First-principles data

compound, space group, theory, atomic volume [Å³/atom], measured
BaHgSi, P63/mmc, r2SCAN, 29.4, -
SrS3 (strontium trisulfide), P4bm, r2SCAN, 22.8, -
ThBe2H3, P-3m1, r2SCAN, 9.8, -
PbTe (lead telluride), R-3m, r2SCAN+rVV10, 34.5, "PbTe (Fm-3m): volume = 33.36 Å³/atom (120 K, diffraction)"
CaAu2, P6/mmm, r2SCAN+rVV10, 22.0, CaAu2 (Imma): volume = 21.88 Å³/atom (diffraction)
LaCu3Al2, Cmmm, r2SCAN, 16.9, -
WMoTe4, P-6m2, rev-vdW-DF2, 25.4, -
SrGaAlO4, P21, r2SCAN, 14.1, -
LaOsH6, P-1, r2SCAN, 9.7, -
Ca3Be4Si4, I4/mmm, r2SCAN, 16.8, -
PbMo2O6, P4/mmm, PBEsol, 13.0, -
Na11Ni4Ga2Al, P-4m2, r2SCAN+rVV10, 27.4, -